DFT results

GGA-PBEsol run on AuSbTe2O8 in P2 (remark: doubtful) finished: electron effective mass = 0.36 electron masses
PET-OMat-S (machine-learned potential) run on GaAlNAs in #156 finished: volume = 17.0 Å³ per atom
GGA-PBE run on In2SeS, sheet (remark: without LO-TO splitting) finished: highest zone-center phonon = 263 cm⁻¹
AM05 run on ScGaB2N4 in Amm2, -0.5% uniaxial strain along [010] finished: energy relative to the unstrained cell = 0.282 meV/atom, uniaxial stress, positive in tension = -1.824 GPa
GGA-PBEsol run on Fe4Co3Pd in Im-3m, on the lattice of Fe4Co3Ni finished: bulk modulus = 274 GPa
GGA-PBEsol run on GeHfO3 in #38 finished: formation energy = -2.54 eV per atom
PET-OMat-S (machine-learned potential) run on Y2Sc2GaN5 in #160 finished: volume = 12.4 Å³ per atom
GGA-PBEsol run on RuNiAl4 in #166 finished: density of states within about 0.2 eV of the Fermi level = 0.546 states/eV per atom
GGA-PBE run on Ba2MnIr4Ge4 in #63 finished: magnetic moment = 0.00 μB per atom
GGA-PBEsol run on ZnSiN2 in #160 finished: electron effective mass = 0.22 electron masses
LDA run on CsKSe in #216 finished: shear modulus (Hill average) = 5.18 GPa, Young's modulus (Hill average) = 14.16 GPa, elastic constant C11 = 27.97 GPa, elastic constant C12 = 12.64 GPa, elastic constant C44 = 3.97 GPa
HSE06@PBE run on SrBaHf2O6 in P4/mmm finished: calculated smallest direct gap = 5.714 eV
r²SCAN run on Pt6GaBi in #123 finished: calculated band gap = 0.00 eV
LDA run on TaTe2 in #166 finished: volume = 25.7 Å³ per atom; vs experiment: TaTe2 (C2/m): volume 26.32 Å³/atom (diffraction)
GGA-PBE run on TiO2 in #152, ε_[0001] = +0.5%, uniaxial finished: lattice constant a = 5.739 Å, lattice constant c = 6.351 Å, density = 2.196 g/cm³, mean distance to the nearest neighbour = 1.821 Å, shortest distance from O to its first shell of neighbours = 1.821 Å, longest distance from O to its first shell of neighbours = 1.821 Å; vs experiment: unstrained TiO2 (rutile, P42/mnm): density 4.3 g/cm³ (298 K)
PBEsol+D3(BJ) run on Ga2PSb in P-4m2 finished: volume = 23.7 Å³ per atom
LDA run on HgMnS2 in P3m1 (remark: not the ground state) finished: lowest optical phonon at the zone centre (negative if imaginary) = 35.23 cm⁻¹
PBE+U run on Tl2Fe2Ge2O7 in Ama2 finished: formation energy = -1.67 eV per atom
PET-OMat-S (machine-learned potential) run on ordered Ta0.5Nb0.5As in #44, biaxial ε∥ = +1%, (001) plane finished: lowest optical phonon at the zone centre (negative if imaginary) = 129.8 cm⁻¹
GGA-PBEsol run on TiVO4, free-standing 2D crystal finished: calculated band gap = 0.00 eV
GGA-PBE run on WMoN2 in P3m1 finished: volume = 10.2 Å³ per atom
PBE+U run on Eu4CoIn in #216 finished: largest spin moment on one atom = 6.850 μB
GGA-PBE run on Rb2TaNbS6 in #225 finished: formation energy = -0.97 eV per atom
TASK run on HgZnSn2O6 in #146, biaxial ε∥ = +2.4%, (0001) plane finished: electron effective mass = 0.20 electron masses